Calculated properties

| formula | space group | case | experimental value | theory | result |
|---|---|---|---|---|---|
| U2WOs2 | Cmcm, #63 | - | - | r²SCAN | energy of formation -0.08 eV/atom |
| Ti2SnN | P6_3/mmc, #194 | - | - | r²SCAN | density 6.54 g/cm³; cohesive energy 5.51 eV/atom; states at Fermi level 0.72 per eV per atom |
| FeNiP4 | P2_1, #4 | - | - | HSE | calculated least direct gap 1.03 eV |
| TlFeCl6 | R-3 | - | - | r2SCAN+U | energy of formation -0.88 eV/atom |
| TlLuHgSe3 | Cmcm | - | - | HSE | calculated band gap 2.02 eV |
| PbAuF8 | P1, #1 | spin-unpolarized | - | r²SCAN | density 5.92 g/cm³; cohesive energy 2.84 eV/atom |
| LiAgCoF6 | C2/c, #15 | - | - | r²SCAN | density 4.64 g/cm³; energy above competing phases 1 meV/atom; cohesive energy 3.73 eV/atom |
| LiAlSiO4 | C222_1, #20 | - | LiAlSiO4 (eucryptite): formation enthalpy = -2123.3 kJ/mol (298.15 K) | r²SCAN | energy of formation -3.01 eV/atom |
| LaPtCu | P6_3/mmc, #194 | - | - | GGA-PBEsol | volume 20.8 Å³/atom |
| MgHg3Se4 | P-4m2 | - | - | r2SCAN+rVV10 | energy of formation -0.53 eV/atom |
| CsK2Au3Bi2 | C2/m, #12 | - | - | r2SCAN+rVV10 | energy of formation -0.40 eV/atom |
| CeYb3LuO5 | R3m, #160 | - | - | r2SCAN+U | energy of formation -3.19 eV/atom |
| Ca3Al2Si2 | Immm | - | - | r²SCAN | energy of formation -0.50 eV/atom |
| Rh4CuAl3 | P4/mmm, #123 | - | - | r²SCAN | volume 13.1 Å³/atom |
| VI2 | P-3m1 | - | density = 5.26 g/cm³ | PBE+D3 | density 5.60 g/cm³ |
| SnCl2 | Pmn2_1, #31 | - | SnCl2 (Pnma): band gap = 3.9 eV | HSE | calculated band gap 3.40 eV |
| LiAgPdI6 | C2, #5 | - | - | HSE | calculated least direct gap 0.76 eV |
| LiHSe | P4/nmm, #129 | - | - | r2SCAN+rVV10 | volume 18.2 Å³/atom |
| Si | I-42d, #122 | - | Si (Fd-3m): cohesive energy = 439 kJ/mol (enthalpy of atomization); Si (α): density = 2.33 g/cm³ (298 K) | r²SCAN | density 2.60 g/cm³; energy above competing phases 255 meV/atom; cohesive energy 4.41 eV/atom |
| Pd2PtF6 | P4_2/mnm, #136 | - | - | r²SCAN | calculated least direct gap 0.93 eV |
| PbCr2O4 | Fd-3m, #227 | - | - | GGA-PBE | density 6.91 g/cm³; energy above competing phases 116 meV/atom; cohesive energy 4.99 eV/atom |
| ordered Mg0.5Cd0.5 | R-3m, #166 | - | Mg0.5Cd0.5 (B19, Pmma): formation enthalpy = -0.0846 eV/atom | r²SCAN | energy of formation -0.05 eV/atom |
| HgIBr | Pmmn, #59 | - | HgIBr (alloy, Cmc21): band gap = 2.7 eV (approximate absorption edge from UV-vis diffuse reflectance) | r2SCAN+D3 | calculated band gap 1.37 eV |
| CsZnScS3 | Cmcm, #63 | start: HSE06 | - | GW (G0W0 from HSE06) | calculated band gap 4.07 eV |